Simulation summary

Al3 Cu2 Ni1 Sc3 in #189 by AM05 -> heat of formation -0.52 eV atom⁻¹
Cl6 Mo1 V1 in #148 by HSE06 hybrid DFT -> maximum site-projected spin moment 2.516 μB
Al1 Co2 Fe1 in #225 by r2SCAN meta-GGA -> mean atomic volume 11.3 Å3/atom
Cl3 Cu1 Rb2 in #139 by r2SCAN meta-GGA -> mean atomic volume 30.1 Å3/atom
Fe1 P1 S4 in #12 by PBEsol+SOC -> D(E) averaged from about 0.2 eV below to about 0.2 eV above E_F 0.344 states/eV per atom, maximum site-projected spin moment 0.998 μB, highest atom-resolved orbital moment m_L in absolute value 0.043 μB
ordered In0.75Al0.25P0.5Sb0.5 in #38, uniaxial strain ε = -1% along [100] by r2SCAN meta-GGA -> energy difference ΔE with respect to the unstrained lattice 0.762 meV per atom, uniaxial stress (tension positive) -0.841 GPa
BeZn5Te6 in P3m1 by DFT-LDA -> theoretical band gap 1.27 eV
As3 I2 Na1 O4 in #38, at 8 GPa by HSE06 hybrid DFT -> distance from oxygen to the furthest atom in its first coordination sphere 2.034 angstrom, volumetric strain -13.83 %
Cl1 Cs2 F5 Fe1 Na1 in #107 by HSE06 hybrid DFT -> maximum site-projected spin moment 4.312 μB
ordered SnReSe2.5Te1.5 in #156 by GAM (remark: doubtful: it includes the strain energy of another functional's geometry) -> heat of formation 0.30 eV atom⁻¹
Ag1 La2 O1 Sb2 in #12 by SevenNet-0 (machine-learned potential) -> bulk modulus B 51 GPa
Sc2CoCrO6 in R-3 by SevenNet-l3i5 (machine-learned potential) -> lowest zone-centre optic mode frequency (negative when imaginary) 181.5 cm⁻¹
Al4 C1 Ca4 N3 P4 in #107 by HSE06 hybrid DFT -> theoretical band gap 0.00 eV
Bi3 Sb1 Se1 Te5 in #6, (001)-plane biaxial strain: +1% by MACE-MPA-0+D3(BJ) (machine-learned potential) -> mean atomic volume 32.7 Å3/atom
Bi4 Br2 Ru1 in #87, (110)-plane biaxial strain: +1% by vdW-DF-cx (remark: doubtful: the cells may differ in a second way, such as a distortion that only some of them made, so their differences needn't come from the stated change) -> direction-averaged hole mass m_h (harmonic mean) 2.715 mₑ
lead metastannate in #12 by r2SCAN+rVV10 -> shortest interatomic distance involving Pb 2.256 angstrom
ordered Zn0.2Cd0.8Se in #82 by WC (remark: doubtful: it includes the strain energy of another functional's geometry) -> heat of formation -0.58 eV atom⁻¹
C3 S8 in #2, at 2 GPa by r2SCAN+D3(BJ) -> distance from sulfur to the furthest atom in its first coordination sphere 2.067 angstrom, volumetric strain -10.23 %
Pt7Ag in Fm-3m by GFN1-xTB (tight binding) -> lowest zone-centre optic mode frequency (negative when imaginary) 80.77 cm⁻¹
ordered In0.5Al0.5P0.25As0.75 in #35, (001)-plane biaxial strain: -1.5% by r2SCAN meta-GGA -> mean atomic volume 24.4 Å3/atom
Cr1 Mn2 Pd1 in #225 by HSE06 hybrid DFT (remark: doubtful) -> theoretical band gap 0.00 eV
Ni5 Zn1 in #65, uniaxial strain ε = +1.5% along [100] by PET-OMat-S (machine-learned potential) -> energy difference ΔE with respect to the unstrained lattice 1.028 meV per atom, uniaxial stress (tension positive) 2.014 GPa
ZrTaNb6 in Amm2, +1.2% shear strain between [001] and [010] by HSE06 hybrid DFT -> D(E) averaged from about 0.2 eV below to about 0.2 eV above E_F 1.098 states/eV per atom, energy difference ΔE with respect to the unstrained lattice 0.212 meV per atom, σ_shear 0.320 GPa
CuAs2O4 in P42/mbc, +1.5% biaxial strain in the (110) plane by rev-vdW-DF2 -> mean atomic volume 15.3 Å3/atom [measured: unstrained CuAs2O4 (P42/mbc): volume = 14.69 Å³/atom (diffraction)]
antifluorite Mg2Ge in Fm-3m, -1% uniaxial strain along [001] by MN12-SX -> threshold energy for strong absorption (10 per micrometer) 1.786 eV, reflectance R at λ = 589 nm 51.84 %, real part of the complex refractive index at 589 nm 5.787, Im(ñ) at 589 nm 1.417, real part of the complex refractive index at 193 nm 0.479, Im(ñ) at 193 nm 1.990 [measured: unstrained Mg2Ge (Fm-3m): refractive index = 3.9 (at 550 nm, approximate value)]
WTa2Al8 in C2/m by GGA-PBEsol -> mean atomic volume 15.4 Å3/atom
Mo3S2Se4 in P3m1 by r2SCAN+D3(BJ) -> mean atomic volume 20.2 Å3/atom
Cr2 Ir1 in #63 by MACE-MPA-0 (machine-learned potential) -> bulk modulus B 156 GPa
Sc3As2Se in P-3m1, +1% uniaxial strain along [11-20] by r2SCAN meta-GGA -> mean atomic volume 20.7 Å3/atom
ordered In0.5Al0.25Ga0.25S in #5, C2-ordered, unlike-pair fraction 33% by GGA-PBEsol -> heat of formation -0.67 eV atom⁻¹
In2 O2 Te1 in #139 by GGA-PBEsol -> crystallographic density D_x 7.458 g/cm³, mean nearest-neighbour (NN) spacing 2.410 angstrom, lattice parameter a 3.839 angstrom, cell length c 11.76 angstrom, average nearest-neighbor distance at the 4-coordinate In site 2.184 angstrom
Nb2WSi3C6 in P3m1, +2.25% shear strain between [11-20] and [0001] by r2SCAN meta-GGA -> mean nearest-neighbour (NN) spacing 1.945 angstrom, shortest center-to-vertex distance in the C coordination polyhedron 1.891 angstrom, distance from carbon to the furthest atom in its first coordination sphere 2.163 angstrom